DFT results

r²SCAN+DMFT at 600 K with no U on the anions gives N9 Sc1 Ti9 (space group P-1) a conductivity spectral weight from 0 to 0.5 eV in DMFT, normalised to its band-theory value of 100 %, a DMFT-calculated visible light transmission (VLT) through a 10 nm metal layer of 43 %, a flat-surface solar absorptivity calculated by DMFT of 34.9 %, an absorption coefficient at a wavelength of 5000 nm from dynamical mean-field theory of 35.0 per μm, a R(5000 nm) from DMFT of 88 % and a PM-phase bandgap Eg in the DMFT calculation of optical spectra of 0.0 eV. r²SCAN+DMFT at 600 K with no U on the anions predicts that Ba3Ru2TaO9 (space group P63/mmc) has a conductivity spectral weight from 0 to 0.5 eV in DMFT, normalised to its band-theory value of 100 %, a light transmittance τv (10 nm film, DMFT) of 83.9 % and a PM-phase bandgap Eg in the DMFT calculation of optical spectra of 0.0 eV. r²SCAN+DMFT at 600 K with no U on the anions gives trititanium pentoxide (space group C2/m) a conductivity spectral weight from 0 to 0.5 eV in DMFT, normalised to its band-theory value of 80 %, a DMFT-calculated visible light transmission (VLT) through a 10 nm metal layer of 82 %, a flat-surface solar absorptivity calculated by DMFT of 65.6 %, an absorption coefficient at a wavelength of 5000 nm from dynamical mean-field theory of 24.4 per μm, a R(5000 nm) from DMFT of 80 % and a PM-phase bandgap Eg in the DMFT calculation of optical spectra of 0.0 eV. Experiment gives it a band gap of 0.14 eV. r²SCAN+DMFT at 600 K with no U on the anions predicts that Mg1 N5 Ti4 (space group Immm) has a conductivity spectral weight from 0 to 0.5 eV in DMFT, normalised to its band-theory value of 90 %, a DMFT-calculated visible light transmission (VLT) through a 10 nm metal layer of 74 %, a flat-surface solar absorptivity calculated by DMFT of 44.6 %, an absorption coefficient at a wavelength of 5000 nm from dynamical mean-field theory of 47.7 per μm, a R(5000 nm) from DMFT of 94 % and a PM-phase bandgap Eg in the DMFT calculation of optical spectra of 0.0 eV. r²SCAN+DMFT at 600 K with no U on the anions predicts that O3-NaTiO2 (space group R-3m) has a conductivity spectral weight from 0 to 0.5 eV in DMFT, normalised to its band-theory value of 69 %, a DMFT-calculated visible light transmission (VLT) through a 10 nm metal layer of 94 %, a flat-surface solar absorptivity calculated by DMFT of 68.7 %, an absorption coefficient at a wavelength of 5000 nm from dynamical mean-field theory of 27.9 per μm, a R(5000 nm) from DMFT of 85 % and a PM-phase bandgap Eg in the DMFT calculation of optical spectra of 0.0 eV. r²SCAN+DMFT at 600 K with no U on the anions gives N2 Ti1 Zr1 (space group R-3m) a conductivity spectral weight from 0 to 0.5 eV in DMFT, normalised to its band-theory value of 96 %, a light transmittance τv (10 nm film, DMFT) of 65.2 %, a DMFT solar absorptance of a flat metal surface of 22 %, an absorption coefficient at a wavelength of 633 nm from dynamical mean-field theory of 64.3 per μm, a R(633 nm) from DMFT of 84 % and a PM-phase bandgap Eg in the DMFT calculation of optical spectra of 0.0 eV. r²SCAN+DMFT at 600 K with no U on the anions gives Li1 O2 Ti1 (space group I41/amd) a conductivity spectral weight from 0 to 0.5 eV in DMFT, normalised to its band-theory value of 77 %, a DMFT-calculated visible light transmission (VLT) through a 10 nm metal layer of 89 %, a flat-surface solar absorptivity calculated by DMFT of 47.8 %, an absorption coefficient at a wavelength of 5000 nm from dynamical mean-field theory of 38.4 per μm, a R(5000 nm) from DMFT of 93 % and a PM-phase bandgap Eg in the DMFT calculation of optical spectra of 0.0 eV. r²SCAN+DMFT at 600 K with no U on the anions gives Ba1 Cl12 Mn4 (space group Im-3) a conductivity spectral weight from 0 to 0.5 eV in DMFT, normalised to its band-theory value of 54 %, a DMFT-calculated visible light transmission (VLT) through a 10 nm metal layer of 81 %, a DMFT solar absorptance of a flat metal surface of 87 %, an absorption coefficient at a wavelength of 633 nm from dynamical mean-field theory of 10.4 per μm, a R(633 nm) from DMFT of 13 % and a PM-state gap in the DMFT optical-response calculation of 0.0 eV. r²SCAN+DMFT at 600 K with no U on the anions predicts that Bi1 O6 Ru2 (space group P-31m) (remark: as a metal, which may be false) has a conductivity spectral weight from 0 to 0.5 eV in DMFT, normalised to its band-theory value of 102 %, a light transmittance τv (10 nm film, DMFT) of 61.9 %, a DMFT solar absorptance of a flat metal surface of 63 %, an absorption coefficient at a wavelength of 633 nm from dynamical mean-field theory of 16.7 per μm, a R(633 nm) from DMFT of 20 % and a PM-phase bandgap Eg in the DMFT calculation of optical spectra of 0.0 eV. r²SCAN+DMFT at 600 K with no U on the anions predicts that Ho1 O3 V1 (space group Pnma) (remark: as a metal, which may be false; 4f levels left out) has a conductivity spectral weight from 0 to 0.5 eV in DMFT, normalised to its band-theory value of 2 %, a DMFT-calculated visible light transmission (VLT) through a 10 nm metal layer of 87 %, a DMFT solar absorptance of a flat metal surface of 85 %, an absorption coefficient at a wavelength of 633 nm from dynamical mean-field theory of 4.5 per μm, a R(633 nm) from DMFT of 14 % and a PM-state gap in the DMFT optical-response calculation of 0.0 eV. r²SCAN+DMFT at 600 K with no U on the anions gives Hf1 N5 Ti5 (space group C2/m) a conductivity spectral weight from 0 to 0.5 eV in DMFT, normalised to its band-theory value of 98 %, a DMFT-calculated visible light transmission (VLT) through a 10 nm metal layer of 34 %, a flat-surface solar absorptivity calculated by DMFT of 36.7 %, an absorption coefficient at a wavelength of 5000 nm from dynamical mean-field theory of 35.9 per μm, a R(5000 nm) from DMFT of 90 % and a PM-phase bandgap Eg in the DMFT calculation of optical spectra of 0.0 eV. r²SCAN+DMFT at 600 K with no U on the anions gives N2 Ti1 Zr2 (space group C2/m) a conductivity spectral weight from 0 to 0.5 eV in DMFT, normalised to its band-theory value of 102 %, a light transmittance τv (10 nm film, DMFT) of 28.5 %, a DMFT solar absorptance of a flat metal surface of 45 %, an absorption coefficient at a wavelength of 633 nm from dynamical mean-field theory of 60.5 per μm, a R(633 nm) from DMFT of 53 % and a PM-phase bandgap Eg in the DMFT calculation of optical spectra of 0.0 eV. r²SCAN+DMFT at 600 K with no U on the anions gives ZrNbN (space group P4/nmm) a conductivity spectral weight from 0 to 0.5 eV in DMFT, normalised to its band-theory value of 100 %, a light transmittance τv (10 nm film, DMFT) of 34.7 %, a DMFT solar absorptance of a flat metal surface of 39 %, an absorption coefficient at a wavelength of 633 nm from dynamical mean-field theory of 67.7 per μm, a R(633 nm) from DMFT of 61 % and a PM-phase bandgap Eg in the DMFT calculation of optical spectra of 0.0 eV. r²SCAN+DMFT at 600 K with no U on the anions gives N3 Ti2 Zr2 (space group C2/m) a conductivity spectral weight from 0 to 0.5 eV in DMFT, normalised to its band-theory value of 103 %, a light transmittance τv (10 nm film, DMFT) of 25.1 %, a DMFT solar absorptance of a flat metal surface of 43 %, an absorption coefficient at a wavelength of 633 nm from dynamical mean-field theory of 59.0 per μm, a R(633 nm) from DMFT of 52 % and a PM-phase bandgap Eg in the DMFT calculation of optical spectra of 0.0 eV. r²SCAN+DMFT at 600 K with no U on the anions predicts that Al1 Ni3 O6 (space group P-3m1) has a conductivity spectral weight from 0 to 0.5 eV in DMFT, normalised to its band-theory value of 20 %, a DMFT-calculated visible light transmission (VLT) through a 10 nm metal layer of 52 %, a flat-surface solar absorptivity calculated by DMFT of 73.7 %, an absorption coefficient at a wavelength of 5000 nm from dynamical mean-field theory of 8.2 per μm, a R(5000 nm) from DMFT of 55 % and a PM-phase bandgap Eg in the DMFT calculation of optical spectra of 0.0 eV. r²SCAN+DMFT at 600 K with no U on the anions gives Ga1 N3 Ti4 (space group P63/mmc) a conductivity spectral weight from 0 to 0.5 eV in DMFT, normalised to its band-theory value of 112 %, a DMFT-calculated visible light transmission (VLT) through a 10 nm metal layer of 31 %, a flat-surface solar absorptivity calculated by DMFT of 38.3 %, an absorption coefficient at a wavelength of 5000 nm from dynamical mean-field theory of 20.4 per μm, a R(5000 nm) from DMFT of 78 % and a PM-phase bandgap Eg in the DMFT calculation of optical spectra of 0.0 eV. r²SCAN+DMFT at 600 K with no U on the anions gives Ti2InN (space group P63/mmc) a conductivity spectral weight from 0 to 0.5 eV in DMFT, normalised to its band-theory value of 100 %, a DMFT-calculated visible light transmission (VLT) through a 10 nm metal layer of 25 %, a flat-surface solar absorptivity calculated by DMFT of 45 %, an absorption coefficient at a wavelength of 5000 nm from dynamical mean-field theory of 28.6 per μm, a R(5000 nm) from DMFT of 88 % and a PM-phase bandgap Eg in the DMFT calculation of optical spectra of 0.0 eV. Measurements on it find a band gap of 0 eV (Cr2AlC type, a metal, no gap). r²SCAN+DMFT at 600 K with no U on the anions predicts that Ti3SnN2 (space group P63/mmc) has a conductivity spectral weight from 0 to 0.5 eV in DMFT, normalised to its band-theory value of 98 %, a DMFT-calculated visible light transmission (VLT) through a 10 nm metal layer of 29 %, a flat-surface solar absorptivity calculated by DMFT of 36.7 %, an absorption coefficient at a wavelength of 5000 nm from dynamical mean-field theory of 35.5 per μm, a R(5000 nm) from DMFT of 90 % and a PM-phase bandgap Eg in the DMFT calculation of optical spectra of 0.0 eV. r²SCAN+DMFT at 600 K with no U on the anions predicts that NaBa3Ru2O9 (space group P63/mmc) has a conductivity spectral weight from 0 to 0.5 eV in DMFT, normalised to its band-theory value of 70 %, a light transmittance τv (10 nm film, DMFT) of 69.1 %, a DMFT solar absorptance of a flat metal surface of 77 %, an absorption coefficient at a wavelength of 633 nm from dynamical mean-field theory of 9.9 per μm, a R(633 nm) from DMFT of 19 % and a PM-phase bandgap Eg in the DMFT calculation of optical spectra of 0.0 eV. r²SCAN+DMFT at 600 K with no U on the anions gives BiReO4 (space group Cmcm) a conductivity spectral weight from 0 to 0.5 eV in DMFT, normalised to its band-theory value of 91 %, a light transmittance τv (10 nm film, DMFT) of 63.6 %, a DMFT solar absorptance of a flat metal surface of 56 %, an absorption coefficient at a wavelength of 633 nm from dynamical mean-field theory of 36.4 per μm, a R(633 nm) from DMFT of 37 % and a PM-phase bandgap Eg in the DMFT calculation of optical spectra of 0.0 eV. r²SCAN+DMFT at 600 K with no U on the anions gives N4 Ni7 Sr3 (space group Immm) a conductivity spectral weight from 0 to 0.5 eV in DMFT, normalised to its band-theory value of 95 %, a DMFT-calculated visible light transmission (VLT) through a 10 nm metal layer of 57 %, a flat-surface solar absorptivity calculated by DMFT of 59.3 %, an absorption coefficient at a wavelength of 5000 nm from dynamical mean-field theory of 21.0 per μm, a R(5000 nm) from DMFT of 73 % and a PM-phase bandgap Eg in the DMFT calculation of optical spectra of 0.0 eV. r²SCAN+DMFT at 600 K with no U on the anions predicts that monoclinic titanium monoxide has a conductivity spectral weight from 0 to 0.5 eV in DMFT, normalised to its band-theory value of 107 %, a DMFT-calculated visible light transmission (VLT) through a 10 nm metal layer of 45 %, a flat-surface solar absorptivity calculated by DMFT of 45 %, an absorption coefficient at a wavelength of 5000 nm from dynamical mean-field theory of 13.3 per μm, a R(5000 nm) from DMFT of 67 % and a PM-phase bandgap Eg in the DMFT calculation of optical spectra of 0.0 eV. r²SCAN+DMFT at 600 K with no U on the anions predicts that N6 Sm1 Ti4 (space group Cmcm) (remark: 4f levels left out) has a conductivity spectral weight from 0 to 0.5 eV in DMFT, normalised to its band-theory value of 95 %, a light transmittance τv (10 nm film, DMFT) of 63.4 %, a DMFT solar absorptance of a flat metal surface of 67 %, an absorption coefficient at a wavelength of 633 nm from dynamical mean-field theory of 8.2 per μm, a R(633 nm) from DMFT of 25 % and a PM-phase bandgap Eg in the DMFT calculation of optical spectra of 0.0 eV. r²SCAN+DMFT at 600 K with no U on the anions gives N8 Sc3 Ti5 (space group R-3m) a conductivity spectral weight from 0 to 0.5 eV in DMFT, normalised to its band-theory value of 96 %, a DMFT-calculated visible light transmission (VLT) through a 10 nm metal layer of 75 %, a flat-surface solar absorptivity calculated by DMFT of 39.3 %, an absorption coefficient at a wavelength of 5000 nm from dynamical mean-field theory of 57.5 per μm, a R(5000 nm) from DMFT of 96 % and a PM-phase bandgap Eg in the DMFT calculation of optical spectra of 0.0 eV. r²SCAN+DMFT at 600 K with no U on the anions gives TiRuO4 (space group Cmmm) a conductivity spectral weight from 0 to 0.5 eV in DMFT, normalised to its band-theory value of 67 %, a light transmittance τv (10 nm film, DMFT) of 64.9 %, a DMFT solar absorptance of a flat metal surface of 71 %, an absorption coefficient at a wavelength of 633 nm from dynamical mean-field theory of 9.0 per μm, a R(633 nm) from DMFT of 20 % and a PM-phase bandgap Eg in the DMFT calculation of optical spectra of 0.0 eV.